When the (11-20) surface of K3Na3Ge4O (P63mc) is calculated with RPBE (remark: relaxed again to a volume 9% larger than its try's), the adsorption energy of C by RPBE is 3.78 eV.
We ran r²SCAN on CsBaBi2Nb3O12 (R32) and found that its volume is 18.3 Å³ per atom.
We ran r²SCAN on In2Ti5N3 (R-3m) and found that its volume is 13.3 Å³ per atom.
We ran band alignment in G0W0 (on r2SCAN's bands) on vacancy-ordered double perovskite cesium hafnium iodide (111) (against: water) (remark: about 0.5 eV less on a face of like energy) and found that its margin for making hydrogen at pH 7 by G0W0 is 1.02 eV and its limiting margin for splitting neutral water by G0W0 at the most stable face is 1.02 eV.
We ran r2SCAN+rVV10 on Ba5Sn3O (I4/mcm) and found that its energy of formation is -1.24 eV per atom.
We ran r²SCAN on Pt2Zn (Pmma) and found that its theoretical band gap is 0.00 eV.
As measured, AlF3 (R-3c) has a bulk modulus of 53.06 GPa (powder, 295 K, diamond-anvil X-ray diffraction). We ran r²SCAN on aluminum fluoride (AlF3) (P6/mmm) and found that its bulk modulus is 110 GPa.
We ran r²SCAN on low-temperature monoclinic barium bismuthate (P21/c) and found that its net moment is 0.00 μB per atom.
When AcAlN2 (Pmmn) is calculated with r²SCAN, the bulk modulus is 160 GPa.
We ran DD-r2SCANH with spin-orbit coupling on Mg5TeSe4 (I4/mmm) and found that its excess of the least direct gap over the band gap by DD-r2SCANH is 0.21 eV.
We ran r2SCAN+rVV10 on Cs8Rb2AgCu4Nb4AsTe20 (C2) and found that its net moment is 0.00 μB per atom.
We ran r²SCAN on CeThO4 (0001) (R-3m) and found that its surface energy is 0.92 J/m².